Simulation summary

Calculations on GaAlPSb [Pmm2] with PW91 yield an incompressibility of 62 GPa. With MACE-MPA-0 (machine-learned potential), we obtain for Hf5CP4 [R-3m] an incompressibility of 140 GPa. Calculations on NbOTe [Cmmm] with SevenNet-0 (machine-learned potential) yield an incompressibility of 76 GPa. With MACE-MPA-0 (machine-learned potential), we obtain for Cd5HgS3Se3 [Cm] an incompressibility of 44 GPa. With GGA-PBEsol, we obtain for bct indium (remark: doubtful) an incompressibility of 45 GPa. In the lab, it shows a bulk modulus of 41.8 GPa (synchrotron powder X-ray diffraction to 56 GPa). Calculations on In2Al4PAs5 [P3m1] with PET-OMat-S (machine-learned potential) yield an incompressibility of 71 GPa. With MACE-MPA-0 (machine-learned potential), we obtain for La3FeAl2O9 [Cmmm] an incompressibility of 180 GPa. With GGA-PBEsol, we obtain for Zr2Ta2WRe [C2/m] an incompressibility of 205 GPa. With PET-MAD-S 1.6 (machine-learned potential), we obtain for ScInN2 [R-3m] an incompressibility of 199 GPa. With GGA-PBE, we obtain for L12 Ni3Ge an incompressibility of 193 GPa. With SevenNet-l3i5 (machine-learned potential), we obtain for Zn3Al2O6 [R3m] an incompressibility of 165 GPa. With PET-OMat-S+D3(BJ) (machine-learned potential), we obtain for cubic potassium hexachlorohafnate an incompressibility of 16 GPa.